HfS3 [P21/m, #11], [010] axis strained uniaxially by +4.5%
functional: HSE06+D3
a: 5.036 Å
cell parameter along the b axis: 3.738 Å
lattice constant c: 9.001 Å
D_calc: 5.422 g/cc
mean nearest-neighbor separation: 2.326 Å
shortest Hf–X distance (X in the first shell): 2.600 Å
experimental value: HfS3 (P21/m): a = 5.092, b = 3.595, c = 8.967 Å (diffraction, on the paper's own axes); unstrained HfS3 (P21/m): density = 5.7 g/cm³

RuGe [Pm-3m, #221]
functional: r2SCAN
a: 3.012 Å
D_calc: 10.55 g/cc
mean nearest-neighbor separation: 2.608 Å
avg. distance from Ge to its 8 NNs: 2.608 Å

B19 MoRh
functional: r2SCAN
a: 4.412 Å
cell parameter along the b axis: 2.738 Å
lattice constant c: 4.814 Å
D_calc: 11.36 g/cc
mean nearest-neighbor separation: 2.703 Å

Mg2OS [Pmmn, #59]
functional: r2SCAN
a: 3.519 Å
cell parameter along the b axis: 3.987 Å
lattice constant c: 7.856 Å
D_calc: 2.913 g/cc
mean nearest-neighbor separation: 2.144 Å
shortest S–X distance (X in the first shell): 2.539 Å

Ti2GaGe3 [Amm2], +2.4% biaxial strain in the (001) plane
functional: r2SCAN
a: 3.756 Å
cell parameter along the b axis: 3.747 Å
lattice constant c: 13.98 Å
D_calc: 6.469 g/cc
mean nearest-neighbor separation: 2.654 Å
shortest Ge–X distance (X in the first shell): 2.610 Å

YGe3 [Cmcm, #63], (010) biaxial strain, ε = +0.8%
functional: PBEsol
a: 4.022 Å
cell parameter along the b axis: 20.60 Å
lattice constant c: 3.907 Å
D_calc: 6.294 g/cc
mean nearest-neighbor separation: 2.610 Å
shortest Y–X distance (X in the first shell): 2.936 Å

Sc3ZrCu2 [P4/mmm, #123]
functional: r2SCAN
a: 3.225 Å
lattice constant c: 11.08 Å
D_calc: 5.087 g/cc
mean nearest-neighbor separation: 2.872 Å
shortest Cu–X distance (X in the first shell): 2.799 Å
maximum first-shell bond length around copper: 2.806 Å

HfZrTi2Ta4Ge4 [Amm2], at 8 GPa
functional: r2SCAN
a: 5.331 Å
cell parameter along the b axis: 5.331 Å
lattice constant c: 14.34 Å
D_calc: 11.24 g/cc
mean nearest-neighbor separation: 2.660 Å
shortest Ge–X distance (X in the first shell): 2.642 Å

ordered In0.6Al0.4P0.4Sb0.6 [R3m, #160], [1-100] axis strained uniaxially by -1.5%
functional: r2SCAN
a: 4.279 Å
lattice constant c: 53.74 Å
D_calc: 4.777 g/cc
mean nearest-neighbor separation: 2.600 Å
shortest In–X distance (X in the first shell): 2.559 Å
maximum first-shell bond length around indium: 2.800 Å

TiAgF6 [P-1], +0.5% biaxial strain in the (001) plane
functional: r2SCAN
a: 5.096 Å
cell parameter along the b axis: 5.225 Å
lattice constant c: 5.496 Å
D_calc: 4.016 g/cc
mean nearest-neighbor separation: 1.899 Å
shortest Ti–X distance (X in the first shell): 1.829 Å
experimental value: TiAgF6 (P-1): a = 5.16, b = 5.161, c = 5.675 Å (powder, on the paper's own axes)

CdIn2SiN4 [I-42m, #121], under 10 GPa
functional: HSE06
a: 4.833 Å
lattice constant c: 8.767 Å
D_calc: 6.912 g/cc
mean nearest-neighbor separation: 1.888 Å
shortest N–X distance (X in the first shell): 1.732 Å
maximum first-shell bond length around nitrogen: 1.732 Å

CuCl3 [C2/m, #12], [001] axis strained uniaxially by -2.4%
functional: r²SCAN+D3(BJ)
a: 5.957 Å
cell parameter along the b axis: 10.31 Å
lattice constant c: 5.833 Å
D_calc: 3.304 g/cc
mean nearest-neighbor separation: 2.326 Å
shortest Cu–X distance (X in the first shell): 2.324 Å

TiPdAl [P63/mmc, #194], (0001) biaxial strain, ε = +1%
functional: r2SCAN
a: 4.498 Å
lattice constant c: 5.257 Å
D_calc: 6.536 g/cc
mean nearest-neighbor separation: 2.607 Å
shortest Pd–X distance (X in the first shell): 2.597 Å
maximum first-shell bond length around palladium: 2.911 Å

ordered Sn0.4Ge0.6S0.4Te0.6 [Cm, #8], [100] axis strained uniaxially by -1%
functional: HSE06
a: 7.629 Å
cell parameter along the b axis: 4.150 Å
lattice constant c: 16.98 Å
D_calc: 5.607 g/cc
mean nearest-neighbor separation: 2.678 Å
shortest Ge–X distance (X in the first shell): 2.448 Å

NbCu [P63/mmc, #194]
functional: r2SCAN
a: 4.009 Å
lattice constant c: 4.688 Å
D_calc: 7.961 g/cc
mean nearest-neighbor separation: 2.469 Å

NaAgCdGeSe4 [I-4, #82]
functional: HSE06
a: 6.426 Å
lattice constant c: 10.75 Å
D_calc: 4.726 g/cc
mean nearest-neighbor separation: 2.507 Å
shortest Cd–X distance (X in the first shell): 2.665 Å
maximum first-shell bond length around cadmium: 2.665 Å

FeB-type HfSi, under 5 GPa
functional: r2SCAN
a: 6.792 Å
cell parameter along the b axis: 3.735 Å
lattice constant c: 5.180 Å
D_calc: 10.44 g/cc
mean nearest-neighbor separation: 2.552 Å
shortest Si–X distance (X in the first shell): 2.428 Å
experimental value: HfSi (FeB type, Pnma) at ambient pressure: density = 10.27 g/cm³; HfSi (Pnma): a = 6.889, b = 3.772, c = 5.223 Å (diffraction, on the paper's own axes)

ordered Al0.6Ga0.4P0.2As0.8 [Imm2, #44], under 1 GPa
functional: HSE06
a: 3.971 Å
cell parameter along the b axis: 3.972 Å
lattice constant c: 28.07 Å
D_calc: 4.133 g/cc
mean nearest-neighbor separation: 2.426 Å
shortest P–X distance (X in the first shell): 2.384 Å

CrB-type TaB
functional: r2SCAN
a: 3.277 Å
cell parameter along the b axis: 8.687 Å
lattice constant c: 3.155 Å
D_calc: 14.18 g/cc
mean nearest-neighbor separation: 2.141 Å
experimental value: a = 3.276, b = 8.669, c = 3.157 Å (diffraction, on the paper's own axes), density = 14 g/cm³ (ceramic, bulk density)

GeCu2O4 [Fddd, #70]
functional: HSE06
a: 5.561 Å
lattice constant c: 9.913 Å
D_calc: 5.715 g/cc
mean nearest-neighbor separation: 1.816 Å
shortest Cu–X distance (X in the first shell): 1.939 Å
maximum first-shell bond length around copper: 1.939 Å

ordered Mg0.2Cd0.8S0.2Se0.8 [Imm2, #44]
functional: r2SCAN
a: 4.279 Å
cell parameter along the b axis: 4.288 Å
lattice constant c: 30.03 Å
D_calc: 4.954 g/cc
mean nearest-neighbor separation: 2.599 Å

YV2Ga2 [I4/mmm, #139]
functional: r2SCAN
a: 3.832 Å
lattice constant c: 11.92 Å
D_calc: 6.266 g/cc
mean nearest-neighbor separation: 2.639 Å
shortest Ga–X distance (X in the first shell): 2.532 Å
maximum first-shell bond length around gallium: 2.571 Å

Ga2GeTe4 [C2/m]
functional: PBEsol
a: 13.80 Å
cell parameter along the b axis: 4.288 Å
lattice constant c: 6.902 Å
D_calc: 6.222 g/cc
mean nearest-neighbor separation: 2.703 Å
conventional unit cell angle β: 109.2 °

ordered K0.5Na0.5InSi [P4mm, #99]
functional: r2SCAN
a: 4.505 Å
lattice constant c: 7.896 Å
D_calc: 3.604 g/cc
mean nearest-neighbor separation: 2.988 Å

Rb2AuI [R3m]
functional: HSE06
a: 5.048 Å
lattice constant c: 26.42 Å
D_calc: 4.228 g/cc
mean nearest-neighbor separation: 3.622 Å

Mg4NiRh [Cmmm, #65]
functional: r2SCAN
a: 4.356 Å
cell parameter along the b axis: 10.61 Å
lattice constant c: 4.354 Å
D_calc: 4.271 g/cc
mean nearest-neighbor separation: 2.642 Å
shortest Rh–X distance (X in the first shell): 2.639 Å

MgGeP2O8 [C2/m, #12], [001] axis strained uniaxially by -2%
functional: r2SCAN
a: 7.691 Å
cell parameter along the b axis: 5.153 Å
lattice constant c: 6.235 Å
D_calc: 3.856 g/cc
mean nearest-neighbor separation: 1.592 Å
shortest Mg–X distance (X in the first shell): 1.978 Å

Ca2YS3 [P-3m1]
functional: r2SCAN
a: 3.961 Å
lattice constant c: 9.812 Å
D_calc: 3.303 g/cc
mean nearest-neighbor separation: 2.801 Å
shortest S–X distance (X in the first shell): 2.787 Å
maximum first-shell bond length around sulfur: 2.834 Å

ordered Bi2Te2Se0.5S0.5 [P2/m, #10]
functional: r²SCAN+D3(BJ)
a: 7.410 Å
cell parameter along the b axis: 4.277 Å
lattice constant c: 10.52 Å
D_calc: 7.467 g/cc
mean nearest-neighbor separation: 3.031 Å
conventional unit cell angle β: 103.6 °

Mg3ZnO4 [Pmmm], at 16 GPa
functional: r2SCAN
a: 2.909 Å
cell parameter along the b axis: 4.107 Å
lattice constant c: 5.811 Å
D_calc: 4.839 g/cc
mean nearest-neighbor separation: 2.044 Å
shortest Mg–X distance (X in the first shell): 2.027 Å

MgCd5Se4Te2 [P3m1, #156]
functional: r2SCAN
a: 4.421 Å
lattice constant c: 21.65 Å
D_calc: 5.245 g/cc
mean nearest-neighbor separation: 2.680 Å

SrNiCuSi [P-6m2, #187]
functional: r2SCAN
a: 4.067 Å
lattice constant c: 10.54 Å
D_calc: 5.234 g/cc
mean nearest-neighbor separation: 2.522 Å